Relaxed structures from a DFT study of Mn on W's site in WO3 (P21/c)

They can include metastable forms and reference structures, such as a clean host or a free molecule. Learned potentials proposed many of the starting structures, and made any amorphous part.

A periodic cell (MnO48W15, charge +1), relaxed in r2SCAN with forces of up to 0.43 eV/Å left:
64
Lattice="0 -10.3897 0 10.5708 0 0.0118 5.0934 -5.1948 7.7434" pbc="T T T"
O 1.325 -8.765 0.12
O 3.96 -6.85 0.056
O 9.291 -6.794 0.102
O 9.255 -1.602 0.081
O 3.908 -1.548 0.074
O 7.785 -10.555 1.683
O 5.064 -10.187 1.696
O 10.427 -10.109 1.713
W 6.57 -9.165 1.671
Mn 11.659 -9.038 1.696
O 2.455 -5.375 1.701
O 4.986 -5.007 1.665
O 10.35 -5.034 1.718
W 1.302 -3.986 1.669
W 6.32 -3.825 1.703
O 2.358 -10.431 1.798
O 7.651 -5.374 1.793
O 10.739 -2.373 2.144
O 5.378 -2.345 2.135
W 9.16 -11.851 2.21
W 3.728 -11.581 2.191
O 2.762 -8.023 2.197
O 8.15 -8.011 2.182
O 10.866 -7.684 2.17
O 5.51 -7.584 2.17
W 3.909 -6.668 2.212
W 9.036 -6.41 2.172
O 8.038 -2.834 2.244
O 2.736 -2.727 2.186
O 6.518 -9.416 3.821
O 6.422 -4.229 3.8
O 11.787 -4.209 3.828
O 9.165 -11.387 3.91
O 3.867 -11.346 3.928
O 11.747 -9.408 3.862
O 3.902 -6.221 3.92
O 9.208 -6.185 3.911
W 6.468 -9.001 5.53
O 7.596 -7.595 5.548
W 6.471 -3.862 5.506
W 11.743 -3.802 5.538
O 10.192 -13.22 5.571
O 7.576 -12.823 5.563
O 12.895 -12.804 5.571
W 11.753 -9.028 5.557
O 4.914 -8.029 5.59
O 10.185 -8.016 5.648
O 12.889 -7.618 5.581
O 4.921 -13.24 5.675
O 7.935 -5.019 6.018
O 13.238 -5.039 6.044
W 9.132 -11.618 6.093
W 14.441 -11.622 6.109
O 5.358 -10.608 6.051
O 10.632 -10.612 6.084
O 7.949 -10.233 6.051
O 13.236 -10.24 6.072
W 9.158 -6.436 6.088
W 14.414 -6.424 6.096
O 5.357 -5.403 6.093
O 10.633 -5.396 6.081
O 11.713 -13.973 7.702
O 6.425 -8.8 7.698
O 11.679 -8.769 7.731

A periodic cell (MnO48W15, charge +1, atomic moments summing to 1.8 μB), relaxed in r2SCAN with forces of up to 0.15 eV/Å left:
64
Lattice="0 -10.3897 0 10.5708 0 0.0118 5.0934 -5.1948 7.7434" pbc="T T T"
O 3.926 -6.867 0.045
O 1.331 -8.714 0.094
O 9.265 -6.868 0.062
O 3.931 -1.615 0.066
O 9.264 -1.609 0.076
O 5.112 -10.274 1.643
Mn 1.295 -9.091 1.64
O 5.111 -5.116 1.638
W 6.551 -4.038 1.645
W 1.228 -3.907 1.646
O 2.437 -10.382 1.725
O 7.885 -10.399 1.667
O 10.572 -10.248 1.708
W 6.513 -9.075 1.659
O 7.837 -5.298 1.668
O 2.53 -5.247 1.668
O 10.425 -5.11 1.662
W 3.974 -11.769 2.213
W 9.129 -11.742 2.216
O 2.645 -7.932 2.199
O 7.957 -7.876 2.228
O 10.665 -7.775 2.192
O 5.349 -7.671 2.183
W 3.828 -6.559 2.196
W 9.265 -6.605 2.213
O 7.954 -2.688 2.236
O 2.66 -2.642 2.189
O 5.376 -2.491 2.22
O 10.652 -2.444 2.184
O 6.495 -9.454 3.818
O 6.505 -4.3 3.777
O 11.786 -4.244 3.82
O 3.922 -11.341 3.913
O 9.161 -11.314 3.915
O 11.796 -9.436 3.858
O 3.854 -6.15 3.899
O 9.24 -6.165 3.914
O 10.202 -13.189 5.524
O 7.602 -12.838 5.526
O 12.912 -12.824 5.522
W 6.443 -8.997 5.512
W 11.782 -9.042 5.542
O 4.919 -7.992 5.536
O 7.613 -7.618 5.518
W 6.496 -3.88 5.465
W 11.727 -3.796 5.515
O 4.957 -13.226 5.601
O 10.209 -8.001 5.613
O 12.912 -7.62 5.56
W 9.112 -11.603 6.091
W 14.447 -11.648 6.098
O 5.334 -10.582 6.083
O 10.606 -10.59 6.095
O 13.22 -10.266 6.072
O 7.92 -10.234 6.078
W 9.166 -6.461 6.089
W 14.397 -6.405 6.105
O 5.335 -5.377 6.077
O 10.607 -5.372 6.096
O 7.91 -5.043 6.056
O 13.208 -5.039 6.087
O 11.669 -13.895 7.698
O 11.695 -8.751 7.705
O 6.377 -8.713 7.687

A periodic cell (MnO48W15, charge -1, atomic moments summing to 1.9 μB), relaxed in r2SCAN with forces of up to 0.34 eV/Å left:
64
Lattice="0 -10.3897 0 10.5708 0 0.0118 5.0934 -5.1948 7.7434" pbc="T T T"
O 4.005 -6.828 0.048
O 9.206 -6.788 0.04
O 3.959 -1.652 0.019
O 1.316 -8.808 0.06
O 9.31 -1.603 0.057
O 7.812 -10.478 1.646
O 2.431 -5.372 1.641
W 1.267 -3.95 1.648
O 2.46 -10.556 1.689
O 5.11 -10.233 1.656
Mn 1.248 -9.173 1.678
W 6.557 -9.132 1.652
O 5.028 -5.045 1.728
O 10.341 -5.005 1.674
W 6.474 -3.949 1.672
O 10.44 -10.185 1.781
O 7.73 -5.288 1.754
O 10.685 -7.64 2.109
O 5.406 -2.397 2.149
W 3.835 -11.695 2.171
W 9.227 -11.737 2.209
O 2.701 -8 2.167
O 7.998 -7.913 2.214
O 5.396 -7.638 2.205
W 3.851 -6.629 2.204
W 9.245 -6.572 2.205
O 2.757 -2.8 2.2
O 8.04 -2.703 2.161
O 10.731 -2.417 2.215
O 6.514 -9.453 3.832
O 11.828 -9.377 3.82
O 11.791 -4.266 3.842
O 3.899 -11.361 3.909
O 9.133 -11.355 3.933
O 3.813 -6.191 3.918
O 9.239 -6.166 3.929
O 6.506 -4.179 3.872
O 10.184 -13.219 5.536
O 12.878 -12.796 5.519
W 6.45 -8.992 5.525
W 11.771 -9.028 5.522
O 4.906 -8.018 5.536
O 7.598 -7.602 5.513
W 11.73 -3.798 5.533
O 4.917 -13.226 5.643
O 7.584 -12.791 5.629
O 10.195 -8.033 5.567
O 12.875 -7.585 5.607
W 6.488 -3.845 5.588
O 10.65 -10.617 6.019
O 13.243 -10.217 6.016
O 5.362 -5.417 6.04
O 7.969 -5.036 6.039
W 9.127 -11.594 6.085
W 14.442 -11.627 6.069
O 5.36 -10.594 6.071
O 7.963 -10.201 6.089
W 9.175 -6.445 6.059
W 14.402 -6.401 6.086
O 10.659 -5.405 6.096
O 13.249 -5 6.094
O 11.684 -13.903 7.686
O 11.649 -8.808 7.691
O 6.4 -8.727 7.681

A periodic cell (MnO48W15, charge -1, atomic moments summing to 3.7 μB), relaxed in r2SCAN with forces of up to 0.24 eV/Å left:
64
Lattice="0 -10.3897 0 10.5708 0 0.0118 5.0934 -5.1948 7.7434" pbc="T T T"
O 1.255 -8.895 0.039
O 4.047 -6.785 0.038
O 9.197 -6.778 0.047
O 3.939 -1.626 0.03
O 9.296 -1.604 0.036
W 6.546 -9.147 1.65
O 2.449 -5.36 1.641
W 1.269 -3.955 1.647
O 7.77 -10.499 1.652
O 5.075 -10.208 1.673
O 10.389 -10.202 1.682
O 5.047 -5.014 1.749
O 10.351 -5.013 1.679
W 6.512 -3.925 1.67
O 2.451 -10.571 1.772
O 7.74 -5.294 1.768
Mn 1.263 -9.167 1.863
O 2.739 -7.984 2.069
O 10.695 -7.634 2.14
O 8.059 -2.702 2.138
O 5.434 -2.38 2.114
W 3.837 -11.704 2.197
W 9.258 -11.711 2.187
O 8.009 -7.929 2.212
O 5.425 -7.609 2.202
W 3.889 -6.601 2.181
W 9.242 -6.579 2.209
O 2.773 -2.812 2.208
O 10.745 -2.421 2.211
O 6.507 -9.448 3.834
O 11.801 -9.375 3.817
O 11.792 -4.263 3.845
O 3.924 -11.384 3.935
O 9.157 -11.349 3.914
O 3.803 -6.22 3.91
O 9.233 -6.179 3.935
O 6.514 -4.137 3.86
O 10.166 -13.229 5.532
O 12.865 -12.789 5.533
W 6.447 -8.992 5.529
W 11.761 -9.033 5.542
O 4.893 -8.031 5.538
O 7.585 -7.594 5.521
W 11.725 -3.797 5.536
O 4.896 -13.235 5.649
O 10.185 -8.041 5.589
O 12.854 -7.584 5.599
W 6.471 -3.847 5.582
O 7.562 -12.785 5.685
O 10.662 -10.625 5.996
O 13.249 -10.209 5.999
O 5.358 -5.422 6.011
O 7.966 -5.027 6.016
W 9.129 -11.598 6.066
W 14.445 -11.63 6.075
O 5.367 -10.603 6.085
O 7.974 -10.195 6.068
W 9.166 -6.441 6.064
W 14.392 -6.41 6.065
O 10.655 -5.41 6.097
O 13.249 -5.001 6.076
O 11.676 -13.917 7.683
O 11.667 -8.819 7.675
O 6.401 -8.732 7.68

A periodic cell (MnO48W15, charge -3, atomic moments summing to 3.8 μB), relaxed in r2SCAN with forces of up to 0.43 eV/Å left:
64
Lattice="0 -10.3897 0 10.5708 0 0.0118 5.0934 -5.1948 7.7434" pbc="T T T"
O 4.096 -6.769 0.046
O 9.169 -6.772 0.045
O 3.942 -1.642 0.04
O 9.313 -1.637 0.046
O 7.73 -10.542 1.622
O 2.443 -5.347 1.618
O 2.434 -10.553 1.712
O 5.066 -10.199 1.667
O 10.371 -10.233 1.748
Mn 1.28 -9.121 1.707
W 6.565 -9.127 1.661
O 10.343 -5.016 1.68
W 1.276 -3.933 1.657
W 6.55 -3.89 1.749
O 7.721 -5.346 1.815
O 5.053 -5.018 1.833
O 2.742 -7.957 2.044
O 10.691 -7.642 2.066
O 8.046 -2.723 2.135
W 3.833 -11.659 2.168
W 9.288 -11.654 2.175
O 8.029 -7.973 2.198
O 5.426 -7.626 2.239
W 3.903 -6.581 2.187
W 9.247 -6.562 2.189
O 2.746 -2.784 2.199
O 5.391 -2.382 2.15
O 10.715 -2.446 2.24
O 6.529 -9.48 3.825
O 11.82 -9.328 3.774
O 11.811 -4.293 3.833
O 3.89 -11.339 3.907
O 9.102 -11.345 3.907
O 3.756 -6.218 3.912
O 9.257 -6.204 3.921
O 6.53 -4.111 3.95
O 10.225 -13.198 5.529
O 12.88 -12.79 5.529
W 6.459 -9.057 5.533
W 11.737 -9.099 5.508
O 4.937 -8.005 5.522
O 7.603 -7.597 5.523
W 11.742 -3.865 5.539
O 4.919 -13.162 5.633
O 10.225 -8.013 5.599
O 7.603 -12.755 5.691
O 12.852 -7.591 5.651
W 6.441 -3.88 5.72
O 10.654 -10.612 5.932
O 13.258 -10.181 5.995
O 5.322 -5.426 5.975
O 8.001 -5.022 6.023
W 9.086 -11.662 6.056
W 14.403 -11.66 6.061
O 5.347 -10.572 6.067
O 7.988 -10.167 6.089
W 9.132 -6.479 6.063
W 14.359 -6.483 6.063
O 10.646 -5.393 6.077
O 13.257 -4.99 6.094
O 6.387 -14.074 7.715
O 11.678 -13.898 7.697
O 11.656 -8.863 7.744
O 6.39 -8.709 7.692

A periodic cell (MnO48W15, charge -2, atomic moments summing to 2.9 μB), relaxed in r2SCAN with forces of up to 0.35 eV/Å left:
64
Lattice="0 -10.3897 0 10.5708 0 0.0118 5.0934 -5.1948 7.7434" pbc="T T T"
O 4.061 -6.775 0.037
O 9.177 -6.776 0.036
O 3.949 -1.649 0.028
O 9.287 -1.638 0.031
O 7.742 -10.524 1.635
W 6.552 -9.138 1.649
O 2.455 -5.343 1.627
W 1.267 -3.944 1.646
O 2.442 -10.558 1.715
O 5.07 -10.208 1.661
O 10.379 -10.248 1.725
Mn 1.27 -9.145 1.706
O 10.358 -5.033 1.673
W 6.539 -3.904 1.739
O 7.746 -5.321 1.814
O 5.068 -5.023 1.81
O 2.734 -7.963 2.071
O 10.684 -7.66 2.067
O 5.399 -2.383 2.149
W 3.829 -11.68 2.175
W 9.283 -11.672 2.181
O 8.015 -7.958 2.205
O 5.42 -7.625 2.219
W 3.889 -6.596 2.191
W 9.242 -6.581 2.197
O 2.75 -2.791 2.203
O 8.047 -2.705 2.16
O 10.723 -2.452 2.223
O 6.513 -9.463 3.832
O 11.808 -9.345 3.793
O 11.798 -4.278 3.843
O 3.901 -11.35 3.915
O 9.138 -11.339 3.919
O 3.782 -6.212 3.92
O 9.271 -6.213 3.93
O 6.52 -4.121 3.968
O 10.174 -13.233 5.529
O 12.854 -12.782 5.516
W 6.444 -8.994 5.525
W 11.766 -9.045 5.516
O 4.888 -8.041 5.52
O 7.58 -7.591 5.51
W 11.727 -3.802 5.533
O 4.869 -13.212 5.637
O 10.18 -8.063 5.603
O 12.839 -7.583 5.616
W 6.478 -14.202 5.727
O 7.585 -12.745 5.661
O 10.669 -10.632 5.98
O 13.249 -10.204 5.992
O 5.35 -5.451 6.005
O 7.997 -5.042 6.02
W 9.119 -11.591 6.062
W 14.447 -11.636 6.062
O 5.368 -10.601 6.082
O 7.978 -10.174 6.083
W 9.176 -6.452 6.064
W 14.392 -6.408 6.067
O 10.67 -5.421 6.096
O 13.252 -4.989 6.09
O 6.402 -14.067 7.705
O 11.674 -13.905 7.681
O 11.672 -8.846 7.734
O 6.39 -8.719 7.676

A periodic cell (MnO48W15, atomic moments summing to 1 μB), relaxed in r2SCAN with forces of up to 0.40 eV/Å left:
64
Lattice="0 -10.3897 0 10.5708 0 0.0118 5.0934 -5.1948 7.7434" pbc="T T T"
O 3.987 -6.832 0.048
O 1.341 -8.793 0.11
O 9.254 -6.797 0.068
O 3.911 -1.57 0.055
O 9.301 -1.581 0.062
O 7.744 -10.556 1.667
O 5.027 -10.191 1.693
W 6.55 -9.183 1.661
Mn 11.671 -9.023 1.695
O 2.463 -5.376 1.661
O 5.035 -5.015 1.688
O 10.361 -5.037 1.711
W 1.297 -3.992 1.657
W 6.378 -3.822 1.683
O 2.331 -10.515 1.81
O 10.357 -10.1 1.75
O 7.718 -5.342 1.78
O 10.764 -7.635 2.135
O 5.404 -2.359 2.107
W 9.234 -11.784 2.202
W 3.709 -11.598 2.181
O 2.738 -8.002 2.179
O 8.053 -7.988 2.19
O 5.466 -7.6 2.186
W 3.899 -6.654 2.207
W 9.072 -6.474 2.18
O 2.762 -2.784 2.184
O 8.068 -2.764 2.177
O 10.753 -2.396 2.184
O 6.504 -9.432 3.829
O 11.763 -9.369 3.842
O 6.483 -4.195 3.802
O 11.798 -4.233 3.835
O 3.875 -11.372 3.925
O 9.17 -11.37 3.917
O 3.872 -6.203 3.92
O 9.2 -6.199 3.919
O 10.18 -13.223 5.549
W 6.452 -8.999 5.531
W 11.779 -9.032 5.546
O 7.585 -7.592 5.542
W 6.499 -3.859 5.513
W 11.731 -3.8 5.537
O 7.576 -12.795 5.588
O 12.88 -12.799 5.561
O 4.903 -8.029 5.567
O 10.183 -8.025 5.635
O 12.884 -7.595 5.585
O 4.926 -13.241 5.664
O 10.647 -10.614 6.05
O 13.246 -10.23 6.032
O 5.37 -5.402 6.045
O 7.948 -5.015 6.01
W 9.134 -11.602 6.084
W 14.45 -11.639 6.081
O 5.362 -10.61 6.057
O 7.963 -10.211 6.061
W 9.17 -6.46 6.072
W 14.415 -6.404 6.078
O 10.638 -5.406 6.071
O 13.246 -5.018 6.061
O 11.682 -13.969 7.691
O 6.407 -8.781 7.688
O 11.684 -8.778 7.697

A periodic cell (MnO48W15, charge -5), relaxed in r2SCAN with forces of up to 0.24 eV/Å left:
64
Lattice="0 -10.3897 0 10.5708 0 0.0118 5.0934 -5.1948 7.7434" pbc="T T T"
O 4.087 -6.766 0.029
O 9.141 -6.748 0.015
O 3.911 -1.611 0.02
O 9.315 -1.622 0.037
O 7.746 -10.526 1.614
O 5.09 -10.208 1.65
W 6.573 -9.089 1.65
O 2.448 -5.344 1.608
W 1.288 -3.893 1.646
Mn 1.288 -9.101 1.724
O 10.371 -5.034 1.656
O 2.47 -10.53 1.764
O 10.417 -10.277 1.759
O 7.728 -5.356 1.84
O 5.064 -5.039 1.846
W 6.557 -3.889 1.774
O 2.725 -7.948 2.021
O 10.663 -7.673 1.99
W 3.846 -11.628 2.144
O 8.041 -2.728 2.128
O 5.392 -2.41 2.116
W 9.275 -11.623 2.155
O 8.024 -7.975 2.182
O 5.405 -7.647 2.217
W 3.873 -6.566 2.171
W 9.274 -6.543 2.151
O 2.736 -2.78 2.184
O 10.695 -2.478 2.223
O 6.525 -9.482 3.82
O 11.812 -9.282 3.771
O 11.811 -4.296 3.827
O 3.914 -11.351 3.913
O 9.114 -11.334 3.906
O 3.732 -6.241 3.917
O 9.302 -6.24 3.912
O 6.534 -4.086 3.943
O 10.21 -13.205 5.527
O 12.861 -12.774 5.508
W 6.458 -9.071 5.531
W 11.735 -9.098 5.518
O 4.921 -8.015 5.524
O 7.585 -7.581 5.501
W 11.738 -3.881 5.536
O 10.208 -8.023 5.626
O 4.905 -13.166 5.652
O 7.585 -12.714 5.681
O 12.823 -7.562 5.67
W 6.44 -3.885 5.757
O 10.668 -10.627 5.922
W 9.084 -11.666 6.033
W 14.389 -11.666 6.012
O 13.268 -10.156 5.958
W 9.119 -6.48 6.02
W 14.358 -6.489 6.037
O 5.32 -5.437 5.952
O 8.027 -5.006 5.974
O 5.356 -10.574 6.056
O 7.998 -10.141 6.078
O 10.656 -5.395 6.067
O 13.264 -4.969 6.081
O 6.422 -14.141 7.667
O 11.679 -13.883 7.673
O 11.668 -8.897 7.743
O 6.393 -8.691 7.67

A periodic cell (MnO48W15, charge -5, atomic moments summing to 1.9 μB), relaxed in r2SCAN with forces of up to 0.25 eV/Å left:
64
Lattice="0 -10.3897 0 10.5708 0 0.0118 5.0934 -5.1948 7.7434" pbc="T T T"
O 4.096 -6.774 0.049
O 9.141 -6.776 0.048
O 3.925 -1.641 0.047
O 9.304 -1.647 0.055
O 7.736 -10.534 1.635
O 2.446 -5.346 1.626
O 2.441 -10.55 1.724
O 10.388 -10.252 1.733
O 5.072 -10.198 1.665
Mn 1.284 -9.094 1.717
W 6.567 -9.09 1.675
O 10.356 -5.024 1.668
W 1.284 -3.896 1.67
O 7.721 -5.352 1.824
O 5.063 -5.024 1.824
W 6.558 -3.871 1.758
O 2.753 -7.956 2.044
O 10.684 -7.64 2.04
O 8.038 -2.729 2.148
O 5.386 -2.396 2.131
W 3.842 -11.628 2.167
W 9.272 -11.618 2.169
O 8.033 -7.974 2.211
O 5.419 -7.631 2.234
W 3.887 -6.55 2.178
W 9.257 -6.531 2.179
O 2.739 -2.777 2.213
O 10.696 -2.461 2.237
O 6.518 -9.496 3.826
O 11.808 -9.323 3.763
O 11.803 -4.308 3.831
O 3.897 -11.33 3.914
O 9.121 -11.329 3.912
O 3.761 -6.213 3.914
O 9.274 -6.207 3.921
O 6.517 -4.099 3.944
O 10.234 -13.191 5.547
O 12.882 -12.799 5.523
W 6.467 -9.11 5.545
W 11.743 -9.109 5.508
O 4.945 -7.999 5.539
O 7.607 -7.607 5.518
W 11.749 -3.919 5.549
O 4.928 -13.144 5.64
O 10.232 -8.001 5.61
O 12.857 -7.587 5.632
O 7.609 -12.747 5.668
W 6.45 -3.893 5.735
O 10.648 -10.594 5.943
W 9.106 -11.696 6.048
O 13.242 -10.181 5.98
O 5.305 -5.414 5.98
O 7.996 -5.03 6.002
W 14.375 -11.691 6.051
O 5.327 -10.562 6.078
O 7.978 -10.178 6.087
W 9.106 -6.51 6.053
W 14.379 -6.518 6.057
O 10.627 -5.384 6.084
O 13.245 -5.004 6.092
O 6.406 -14.084 7.69
O 11.688 -13.89 7.7
O 11.675 -8.857 7.74
O 6.401 -8.694 7.696

A periodic cell (MnO48W15, charge -4, atomic moments summing to 2.9 μB), relaxed in r2SCAN with forces of up to 0.26 eV/Å left:
64
Lattice="0 -10.3897 0 10.5708 0 0.0118 5.0934 -5.1948 7.7434" pbc="T T T"
O 4.093 -6.768 0.038
O 9.16 -6.777 0.038
O 3.936 -1.641 0.037
O 9.305 -1.64 0.045
O 7.742 -10.532 1.629
O 2.452 -5.341 1.622
O 2.448 -10.544 1.717
O 10.392 -10.259 1.747
O 5.08 -10.209 1.67
Mn 1.284 -9.1 1.717
W 6.57 -9.101 1.665
O 10.362 -5.031 1.675
W 1.286 -3.905 1.66
O 7.727 -5.351 1.814
O 5.066 -5.034 1.837
W 6.558 -3.879 1.753
O 2.742 -7.952 2.036
O 10.677 -7.652 2.05
O 8.031 -2.728 2.139
O 5.379 -2.406 2.137
W 3.842 -11.634 2.172
W 9.275 -11.63 2.174
O 8.026 -7.97 2.204
O 5.411 -7.64 2.23
W 3.891 -6.559 2.183
W 9.255 -6.537 2.185
O 2.733 -2.772 2.207
O 10.69 -2.469 2.234
O 6.528 -9.482 3.833
O 11.822 -9.325 3.779
O 11.811 -4.295 3.839
O 3.894 -11.329 3.917
O 9.112 -11.339 3.916
O 3.754 -6.223 3.919
O 9.269 -6.206 3.925
O 6.53 -4.106 3.957
O 10.218 -13.206 5.538
O 12.871 -12.784 5.529
W 6.462 -9.073 5.542
W 11.736 -9.106 5.519
O 4.928 -8.015 5.531
O 7.595 -7.59 5.525
W 11.745 -3.882 5.547
O 4.912 -13.162 5.628
O 10.217 -8.018 5.601
O 7.594 -12.74 5.684
O 12.842 -7.581 5.651
W 6.442 -3.889 5.739
O 10.661 -10.616 5.934
W 9.088 -11.676 6.046
O 13.26 -10.171 5.992
O 5.32 -5.436 5.972
O 8.012 -5.017 6.014
W 14.395 -11.67 6.051
O 5.351 -10.578 6.073
O 7.994 -10.16 6.086
W 9.124 -6.486 6.053
W 14.363 -6.498 6.055
O 10.65 -5.4 6.082
O 13.261 -4.986 6.091
O 6.388 -14.088 7.689
O 11.681 -13.895 7.692
O 11.656 -8.866 7.735
O 6.393 -8.698 7.687

A periodic cell (MnO48W15, charge +1, atomic moments summing to 2 μB), relaxed in r2SCAN with forces of up to 0.30 eV/Å left:
64
Lattice="0 -10.3897 0 10.5708 0 0.0118 5.0934 -5.1948 7.7434" pbc="T T T"
O 9.186 -1.647 0.045
O 3.854 -6.882 0.059
O 9.287 -6.808 0.091
O 3.924 -1.596 0.051
O 1.102 -8.954 0.216
O 10.763 -9.713 0.781
O 4.992 -5.018 1.533
W 6.487 -4.018 1.61
O 8.013 -10.433 1.701
O 5.212 -10.25 1.69
W 6.554 -9.038 1.687
O 2.403 -5.353 1.749
O 7.712 -5.342 1.684
O 10.326 -4.941 1.707
W 1.238 -3.861 1.666
O 2.532 -10.473 1.794
O 10.75 -2.224 2.03
Mn 1.476 -9.066 2.127
O 5.465 -7.566 2.098
O 5.431 -2.432 2.123
W 9.054 -11.851 2.237
W 3.918 -11.717 2.221
O 8.08 -7.915 2.236
W 9.311 -6.567 2.244
W 3.864 -6.495 2.204
O 2.753 -2.753 2.207
O 10.793 -7.588 2.284
O 8.002 -2.854 2.337
O 2.851 -7.977 2.417
O 6.52 -9.426 3.811
O 6.392 -4.304 3.751
O 11.72 -4.157 3.82
O 3.946 -11.391 3.946
O 9.196 -11.414 3.936
O 11.688 -9.558 3.861
O 3.972 -6.087 3.901
O 9.187 -6.117 3.945
W 6.42 -3.885 5.435
O 7.554 -12.875 5.544
W 6.469 -9.022 5.519
O 12.884 -7.666 5.465
O 7.601 -7.613 5.53
W 11.744 -3.815 5.543
O 4.907 -13.263 5.643
O 10.19 -13.22 5.626
O 12.898 -12.822 5.557
W 11.714 -9.03 5.593
O 4.905 -8.035 5.557
O 10.199 -8.011 5.598
O 7.915 -10.265 6.024
O 13.202 -5.085 5.994
W 9.106 -11.654 6.103
W 14.426 -11.623 6.116
O 5.342 -10.598 6.07
O 10.585 -10.607 6.146
O 13.21 -10.26 6.068
W 14.409 -6.458 6.076
W 9.109 -6.402 6.089
O 5.335 -5.436 6.057
O 10.603 -5.383 6.095
O 7.879 -5.025 6.079
O 11.769 -13.962 7.702
O 6.446 -8.778 7.683
O 11.742 -8.728 7.658

A periodic cell (MnO48W15, charge +1, atomic moments summing to 2 μB), relaxed in r2SCAN with forces of up to 0.43 eV/Å left:
64
Lattice="0 -10.3897 0 10.5708 0 0.0118 5.0934 -5.1948 7.7434" pbc="T T T"
O 9.222 -6.814 0.037
O 9.285 -1.607 0.035
O 3.95 -6.859 0.079
O 0.832 -8.006 0.766
O 2.388 -10.578 1.539
W 6.585 -9.196 1.641
O 10.362 -5.066 1.622
W 1.309 -4.017 1.648
W 6.378 -3.746 1.648
O 7.768 -10.572 1.71
O 5.045 -10.17 1.664
O 2.467 -5.425 1.725
O 7.614 -5.35 1.669
O 5.034 -4.937 1.658
O 10.377 -10.219 1.808
O 10.868 -7.651 1.915
O 5.534 -7.569 2.123
W 8.974 -6.379 2.092
O 8.074 -2.791 2.126
O 5.455 -2.273 2.133
W 9.281 -11.777 2.226
W 3.765 -11.633 2.15
Mn 11.855 -9.305 2.16
O 8.13 -7.985 2.153
W 3.94 -6.67 2.224
O 2.812 -2.793 2.172
O 10.769 -2.466 2.163
O 2.837 -8.068 2.348
O 6.492 -4.225 3.716
O 6.507 -9.426 3.802
O 9.203 -6.155 3.829
O 11.779 -4.254 3.815
O 3.805 -11.302 3.873
O 11.819 -9.631 3.934
O 3.994 -6.177 3.925
O 9.185 -11.471 3.958
W 6.463 -3.874 5.408
O 12.901 -12.813 5.505
W 6.492 -9.031 5.509
O 10.223 -8.021 5.509
O 7.63 -7.628 5.498
O 12.918 -7.635 5.51
W 11.759 -3.829 5.519
O 4.936 -13.243 5.6
O 10.209 -13.235 5.596
W 11.768 -9.008 5.629
O 4.954 -8.018 5.59
O 7.563 -12.872 5.666
O 5.343 -10.62 6.019
O 7.944 -10.272 6.019
W 9.15 -6.434 6.032
O 10.64 -5.417 6.029
O 13.256 -5.056 6.01
O 7.93 -5.038 6.006
W 9.154 -11.643 6.11
W 14.422 -11.63 6.059
O 10.622 -10.603 6.148
O 13.24 -10.232 6.111
W 14.464 -6.417 6.076
O 5.399 -5.354 6.131
O 11.666 -8.673 7.645
O 11.75 -14.012 7.667
O 6.48 -8.82 7.682
O 9.067 -6.82 7.738

A periodic cell (MnO48W15, charge +1), relaxed in r2SCAN with forces of up to 0.58 eV/Å left:
64
Lattice="0 -10.3897 0 10.5708 0 0.0118 5.0934 -5.1948 7.7434" pbc="T T T"
O 3.871 -6.859 0.051
O 9.283 -6.791 0.102
O 9.17 -1.654 0.053
O 3.95 -1.602 0.065
O 1.266 -8.809 0.159
O 10.856 -9.582 0.816
O 4.988 -5.023 1.577
W 6.503 -4.048 1.62
O 7.967 -10.45 1.693
O 5.196 -10.265 1.694
W 6.55 -9.039 1.686
O 7.701 -5.366 1.695
O 2.407 -5.331 1.733
O 10.325 -4.944 1.721
W 1.219 -3.847 1.665
O 2.534 -10.48 1.863
Mn 1.479 -9.144 2.042
O 10.75 -2.211 2.032
O 5.401 -7.601 2.106
W 9.041 -11.856 2.22
W 3.98 -11.759 2.224
O 8.055 -7.924 2.224
W 3.839 -6.496 2.18
O 2.764 -2.751 2.188
O 5.468 -2.444 2.17
O 2.722 -7.946 2.311
O 10.769 -7.6 2.313
W 9.324 -6.583 2.253
O 8.015 -2.877 2.336
O 11.694 -9.516 3.802
O 6.512 -9.423 3.812
O 6.401 -4.305 3.807
O 11.732 -4.151 3.816
O 3.971 -11.414 3.948
O 9.178 -11.394 3.912
O 3.926 -6.145 3.896
O 9.181 -6.137 3.957
O 7.563 -12.863 5.549
W 6.464 -9.015 5.521
O 12.88 -7.676 5.471
O 7.602 -7.617 5.539
W 6.428 -3.877 5.499
W 11.742 -3.81 5.539
O 10.184 -13.219 5.615
O 12.898 -12.822 5.57
W 11.716 -9.044 5.559
O 4.904 -8.025 5.558
O 10.198 -8.028 5.598
O 4.903 -13.257 5.652
O 7.917 -10.256 6.023
O 13.209 -10.266 6.035
O 13.196 -5.085 6.002
W 9.101 -11.65 6.087
W 14.435 -11.625 6.124
O 5.344 -10.592 6.076
O 10.593 -10.612 6.105
W 14.404 -6.455 6.084
W 9.125 -6.408 6.093
O 5.318 -5.425 6.109
O 10.616 -5.39 6.09
O 7.902 -5.041 6.074
O 11.74 -13.953 7.705
O 6.423 -8.763 7.684
O 11.727 -8.768 7.664
